| formula | space group | case | theory | remark | result | experiment |
|---|---|---|---|---|---|---|
| CaMn2P2 | I4/mmm, tetragonal | NM calculation | RPA@PBEsol | doubtful: it includes the strain energy of another functional's geometry | energy difference ΔE with respect to the ferromagnetically initialised state 57.18 meV per Mn atom | - |
| Mg2Hf2Mn | I4/mmm, tetragonal | - | PBEsol | - | ΔHf -0.04 eV/atom | - |
| CsInBiH | P3m1, trigonal | - | MACE-MPA-0 (machine-learned potential) | - | GH 10.75 GPa; E_Hill 27.66 GPa; elastic tensor component C11 43.47 GPa; elastic tensor component C12 17.58 GPa; elastic tensor component C13 15.16 GPa; elastic tensor component C33 22.99 GPa | - |
| IrPTe | Pmn21 | - | MACE-MPA-0 (machine-learned potential) | without LO-TO splitting | highest Γ-point phonon frequency 320 cm-1 | - |
| Ca3Lu3As2PS3 | Cm, monoclinic | - | r2SCAN+D3(BJ) | doubtful | conduction-band effective mass 0.28 m₀ | - |
| MnIn2SnO6 | R3, rhombohedral | under biaxial strain of +3% in the (10-10) plane | HSE06 | - | maximum site-projected spin moment 4.590 μ_B | - |
| IrRe3 | Pm-3m, cubic | - | SOGGA | - | GH 231.1 GPa; E_Hill 585.2 GPa; elastic tensor component C11 620.4 GPa; elastic tensor component C12 315.7 GPa; elastic tensor component C44 305.5 GPa; Poisson's ratio (Hill) 0.266 | - |
| NiAu5 | C2/m, monoclinic | - | EAM (force field) | doubtful: it relaxed to a cell whose proportions differ from the given one's by over 8% | lowest optical-branch frequency at the BZ center (negative for an imaginary mode) 53.40 cm-1 | - |
| SrCuMn2F8 | Cmmm | on the lattice of SrCuFe2F8 | HSE06 | doubtful | maximum site-projected spin moment 4.622 μ_B | - |
| WHf3S4Se4 | Cc, monoclinic | - | PBEsol | - | density of electronic states g(E) within roughly 0.4 eV on either side of the Fermi level 0.415 states/eV per atom; configurational energy (R3m ordering taken as zero) 8.679 meV atom⁻¹ | - |
| YFeGe2 | Cmcm, orthorhombic | - | r²SCAN | - | density of electronic states g(E) within roughly 0.2 eV on either side of the Fermi level 0.861 states/eV per atom | - |
| CoMn2VO6 | R3, rhombohedral | - | PBEsol | doubtful | volume per atom 9.3 Å³ per atom | - |
| Gd3Pb7 | Cmmm, orthorhombic | cell parameters taken from Gd3Sn7 | PBEsol | - | polycrystalline longitudinal elastic wave velocity vl 3.272 km/s; polycrystalline shear wave velocity 1.733 km/s; ΘD (elastic) 196.3 K | - |
| VCoGe | F-43m | - | RPA@r2SCAN | doubtful: it includes the strain energy of another functional's geometry | E − E(P4/nmm) -384.0 meV atom⁻¹ | - |
| 3R-silver aluminate | - | uniaxial strain ε = -0.8% along [1-100] | HSE06 | - | lattice constant a 2.873 angstrom; cell parameter along the c axis 18.34 angstrom; theoretical density 6.305 g/cm3; mean nearest-neighbour distance 1.958 angstrom; min. Al–1NN distance 1.910 angstrom; distance from aluminum to the furthest atom in its first coordination sphere 1.922 angstrom | unstrained AgAlO2 (R-3m): a = 2.89, c = 18.27 Å |
| Cs4AsI | Imma, orthorhombic | - | r²SCAN | - | ΔHf -0.90 eV/atom | - |
| Ag3HfF7 | Cm | - | r²SCAN | doubtful | direction-averaged hole mass mh (harmonic mean) 8.083 m₀ | - |
| Ruddlesden-Popper Sr2SnO4 | I4/mmm | - | MACE-MPA-0+D3(BJ) (machine-learned potential) | - | ΔHf -2.66 eV/atom | - |
| B5PAs2Sb2 | I-4m2, tetragonal | - | PBEsol | - | bulk modulus K 129 GPa | - |
| VTaMnGe | F-43m | on the lattice of VCrMnGe | PBEsol | - | net magnetic moment μ 0.00 μ_B/atom | - |
| UCo2Ni2Sn | Imm2, orthorhombic | (100) plane strained biaxially by +3.6%, remaining dimensions unchanged | PBEsol | doubtful | spin polarisation of the electronic states near the Fermi level -28.73 %; maximum site-projected spin moment 1.138 μ_B; energy relative to the unstrained structure 38.60 meV atom⁻¹; average in-plane stress (tensile positive) 11.39 GPa | - |
| PtZn7 | Fm-3m, cubic | under biaxial strain of +1.5% in the (110) plane | vdW-DF3-opt2 | doubtful: the k-mesh, or the interpolation on it, may be too coarse | volume per atom 14.3 Å³ per atom | - |
| La3Ni2O6 | I4/mmm | - | BEEF-vdW | - | volume per atom 14.2 Å³ per atom | volume 13.83 Å³/atom (298 K, diffraction) |
| FeCo3Si2 | C2/m | at 5 GPa | PBEsol | - | lattice constant a 6.649 angstrom; lattice constant b 3.839 angstrom; cell parameter along the c axis 4.848 angstrom; theoretical density 7.752 g/cm3; mean nearest-neighbour distance 2.306 angstrom; min. Co–1NN distance 2.247 angstrom | - |
| Mg2Al2Se5 | P-3m1, trigonal | pressurized to 3 GPa | r2SCAN+D3(BJ) | - | conduction-band effective mass 0.39 m₀ | - |
| RhLi7 | Fm-3m | +1.12% shear strain between [001] and [110] | LDA | - | density of electronic states g(E) within roughly 0.2 eV on either side of the Fermi level 0.403 states/eV per atom; energy relative to the unstrained structure 0.121 meV atom⁻¹; τ 0.233 GPa | - |
| Sc2BiS | R-3m, rhombohedral | - | r²SCAN | - | ΔHf -1.42 eV/atom | - |
| RbPtF6 | R-3m, rhombohedral | - | SevenNet-l3i5 (machine-learned potential) | - | GH 4.79 GPa; E_Hill 12.87 GPa; elastic tensor component C11 30.13 GPa; elastic tensor component C12 15.07 GPa; elastic tensor component C13 3.60 GPa; elastic tensor component C33 22.38 GPa | - |
| Nb3AlN2 | P6_3/mmc, hexagonal | - | SevenNet-l3i5 (machine-learned potential) | - | ΔHf -0.73 eV/atom | - |
| ZnInAsSe | R3m, rhombohedral | under biaxial strain of +4.5% in the (0001) plane | r²SCAN | - | photon energy at which the absorption coefficient reaches 10 μm⁻¹ 1.897 eV; R at 589 nm 30.00 %; 589 nm refractive index 3.325; extinction coefficient κ (λ = 589 nm) 0.542; 193 nm refractive index 1.685; extinction coefficient κ (λ = 193 nm) 2.086 | - |
| MoMnAs | P4/nmm, tetragonal | - | PET-OMat-S (machine-learned potential) | not the ground state | lowest optical-branch frequency at the BZ center (negative for an imaginary mode) 86.17 cm-1 | - |
| LiNbIrAl | F-43m, cubic | - | PET-OMat-S+D3(BJ) (machine-learned potential) | - | ΔHf -0.70 eV/atom | - |